SrCuGe (No. 194) was studied in HSE06, where its volume per atom equals 23.9 Å3/atom.

Within MACE-MPA-0 (machine-learned potential), copper aluminium disulphide (No. 160) is found to have a volume per atom of 19.6 Å3/atom. Experiment gives CuAlS2 (I-42d) a volume of 18.38 Å³/atom (diffraction).

Ga7N2P5 (No. 119) was studied in PBEsol, where its volume per atom equals 17.3 Å3/atom.

BaRuN3 (Pmc21) was studied in r2SCAN, where its volume per atom equals 18.3 Å3/atom.

Within HSE06, AlB2-type VB2 (P6/mmm) is found to have a volume per atom of 7.6 Å3/atom. When VB2 (P6/mmm) is measured, the volume is 7.82 Å³/atom (diffraction).

VWSiC3 (No. 156) was studied in PBEsol, where its volume per atom equals 11.4 Å3/atom.

Within SevenNet-l3i5 (machine-learned potential), KLiSn4Cl10 (I422) is found to have a volume per atom of 28.2 Å3/atom.

Within PET-OMat-S (machine-learned potential), B2 CoFe (Pm-3m) (+0.8% uniaxial strain along [001]) is found to have a volume per atom of 11.5 Å3/atom. When unstrained CoFe (Pm-3m) is measured, the volume is 11.66 Å³/atom (diffraction).

Within PET-OMat-S (machine-learned potential), V3Ru4Zn (R-3m) is found to have a volume per atom of 13.6 Å3/atom.

Within HSE06, Mg3Hg2STe4 (R3m) (+2% uniaxial strain along [1-100]) is found to have a volume per atom of 32.4 Å3/atom.

Within MACE-MPA-0 (machine-learned potential), MnNi2Ga3 (P4/mmm) (remark: not the ground state) is found to have a volume per atom of 12.9 Å3/atom.

Within GFN1-xTB (tight binding), SiGe (No. 187) is found to have a volume per atom of 23.2 Å3/atom.